| formula | space group | system | functional | remark | result | experiment |
|---|---|---|---|---|---|---|
| Li2MgB4C4 | C2/c | - | r2SCAN+rVV10 | - | mass density 2.33 g cm⁻³; signed distance to the hull of all other phases (positive above) 9 meV/atom; energy of cohesion 5.90 eV/atom | - |
| Ag2GeS3 | Cc | - | HSE06 | - | average volume per atom 22.6 Å³/atom | Ag2GeS3 (Cmc21): volume 22.06 Å³/atom (diffraction) |
| GdAuO3 | Pbcm | neutral O vacancy | r²SCAN | - | vacancy-induced change in total magnetic moment 0.00 μ_B | - |
| CaThBr6 | Pmma | - | HSE06 | - | theoretical band gap 3.26 eV | - |
| La2Ni2Sn3Sb | Pmma | - | r²SCAN | - | net spin moment 0.00 μ_B/atom | - |
| NaAg3HfTe4 | P-43m | - | r²SCAN | - | average volume per atom 32.6 Å³/atom | - |
| La2Hf2O7 | P21 | - | HSE06 | - | net spin moment 0.00 μ_B/atom | - |
| ZrSi63 | P-43m | non-spin-polarized | r²SCAN | - | average volume per atom 20.4 Å³/atom | - |
| LiMg3IrPtGa2 | P-4m2 | - | r2SCAN+rVV10 | - | shear modulus 37 GPa; E 100 GPa | - |
| RbZr2N3 | I4/mmm | - | HSE06 | - | average volume per atom 15.9 Å³/atom | - |
| Al8CO4N4 | P63mc | - | r²SCAN | - | net spin moment 0.00 μ_B/atom | - |
| CsInBr3(010) | P21/c | against: TiO2 | band alignment (HSE06, as a correction to r2SCAN+rVV10) | about 0.8 eV more on a face of like energy | HSE06 conduction band offset at the most stable surface relative to rutile TiO2 0.80 eV | - |
| Co2Pt9 | I4/mmm | - | r²SCAN | - | net spin moment 0.65 μ_B/atom | - |
| Ti3Au2N2 | P-3m1 | - | r²SCAN | - | ρ × λ 20.4 10⁻¹⁶ Ω m²; ρ0λ along the optimal transport axis 20.1 10⁻¹⁶ Ω m²; resistivity scaling figure of merit ρ0 × λ (worst axis) 20.9 10⁻¹⁶ Ω m²; current spin polarization P (majority minus minority) -2 % | - |
| In2Nb3HS6 | P-3c1 | face: (0 0 1) | r2SCAN+rVV10 | - | area fraction of {0001} facets in the Wulff shape 66 % | - |
| ThTe2 | P-3m1 | - | r²SCAN | - | enthalpy of formation -1.40 eV/atom | - |